Calculated properties

| compound | space group | case | experimental value | theory | remark | total magnetic moment per atom [μB/atom] |
|---|---|---|---|---|---|---|
| cubic manganese hexafluorozirconate | - | (001) in-plane biaxial strain of -1% | - | r2SCAN+rVV10 | - | 0.62 |
| Fe₃CoB₂ | Fmm2 | - | - | DFT (r2SCAN) | - | 1.39 |
| manganese(II) hexafluorotitanate | Fm3̄m | under uniaxial strain of -1% in the [111] direction | - | hybrid DFT (HSE06) | - | 0.62 |
| Hf2ZrMoSe8 | C2/m | - | - | r2SCAN+rVV10 | not the ground state; doubtful: two programs disagree under rVV10 | 0.17 |
| MnAl₃ | Pm3̄m | at 12 GPa | - | HISS | - | 0.96 |
| Lu₂CrAuC | P4/mmm | at 4 GPa | - | AM05 | - | 0.45 |
| IrNiCu | P3m1 | - | - | PBEsol+SOC | - | 0.21 |
| CoAgGaSe₂S | P1 | - | - | DFT (PBEsol) | not the ground state | 0.38 |
| Mn2OsSi | F-43m | - | - | DFT (r2SCAN) | not the ground state; doubtful: the run may have ended in a false, metastable or unconverged electronic or spin state | 1.88 |
| Hf₂TiMnAl₃ | P6mm | under uniaxial strain of +2% in the [112̄0] direction | - | DFT (PBEsol) | - | 0.16 |
| FeMn₄ | I4/m | at 8 GPa | - | optB86b-vdW | - | 0.00 |
| Heusler Co₂FeSi | - | (001) in-plane biaxial strain of +1.5% | unstrained Co2FeSi (L2_1 Heusler, Fm-3m): saturation moment per atom = 1.5 μB | DFT (PBEsol) | - | 1.31 |
| Ni4Mn3Cu | Fmm2 | - | - | DFT (PBEsol) | doubtful | 0.44 |
| Hf2SnVO8 | Cmm2 | - | - | DFT (r2SCAN) | - | 0.08 |
| MnFeZn₄ | P4/mmm | uniaxially strained by +1.6% along [100], zero transverse strain | - | vdW-DF | - | 0.90 |
| BaVNiP2 | I-4m2 | - | - | vdW-DF-cx | - | 0.17 |
| CoCu₂In₂ | P3m1 | in the CoAu₂In₂ lattice | - | DFT (PBEsol) | - | 0.20 |
| Sr₃Cr₂O₆ | I4/mmm | - | - | DFT (PBEsol) | - | 0.52 |
| ilmenite nickel titanium oxide | - | under uniaxial strain of +4.5% in the [11̄00] direction | unstrained NiTiO3 (R-3): saturation moment per atom = 0.446 μB (in a saturating field, 1.5 K, pulsed-field magnetisation) | DFT (LDA) | not the ground state | 0.40 |
| Mn₃CdN | Pm3̄m | - | - | DFT (r2SCAN) | not the ground state | 2.09 |
| CoMn | Pm3̄m | - | - | hybrid DFT (HSE06) | - | 2.85 |
| CePdBi | P6₃/mmc | - | - | DFT (PBEsol) | - | 0.33 |
| Mn₂AlPd₉ | P3̄m1 | - | - | rVV10 | - | 0.71 |
| FeGa₂Te₄ | P4̄2m | under uniaxial strain of -1.2% in the [001] direction | - | hybrid DFT (HSE06) | not the ground state | 0.57 |